First-principles data

SnGeF6 (No. 148)
functional: DFT (r2SCAN)
energy of formation: -2.45 eV/atom

Cs3Y2I9 (No. 194)
functional: DFT (r2SCAN)
volume: 48.4 Å³/atom
measured: volume = 46.51 Å³/atom (diffraction)

(01-12)-oriented Ba7Nb2O12 surface (No. 155)
functional: DFT (r2SCAN)
adsorption energy of whole H2 in r2SCAN: -0.15 eV

La2Ir (No. 164)
functional: DFT (r2SCAN)
density: 7.32 g/cm³
energy above competing phases: 20 meV/atom
cohesive energy: 5.66 eV/atom
states at Fermi level: 0.70 per eV per atom

Gd2Ir3Si (R-3m)
functional: DFT (r2SCAN)
volume: 17.5 Å³/atom

AgMgAlTe3 (No. 20), carriers: holes
functional: hybrid DFT (HSE06)
hole mass in HSE06, in the lightest direction: 0.61 mₑ
hole mass in HSE06, in the heaviest direction: 0.83 mₑ
assured density-of-states mass of the holes in HSE06: 0.63 mₑ
complexity factor of the holes in HSE06: 0.8
assured complexity factor of the holes in HSE06: 0.8
least vertical distance from the holes' band to the next, near its edge, in HSE06: 0.07 eV

(001)-oriented double perovskite Ca2GdTaO6 surface
functional: band alignment (HSE06, as a correction to r2SCAN)
remark: from the mean of two faces 1.0 eV apart; about 0.8 eV less on a face of like energy
barrier for electrons from GaAs by HSE06: 3.24 eV

LaSb3Se6 (P21/m)
functional: r2SCAN+rVV10
energy of formation: -0.80 eV/atom

YHf2N4 (No. 122)
functional: DFT (r2SCAN)
bulk modulus: 155 GPa

Na3Mg2SbO6 (No. 12)
functional: DFT (r2SCAN)
bulk modulus: 107 GPa

Zr36Ni11N12I (No. 25)
functional: DFT (r2SCAN)
volume: 16.4 Å³/atom

chromic arsenate (No. 63)
functional: DFT (r2SCAN)
volume: 11.1 Å³/atom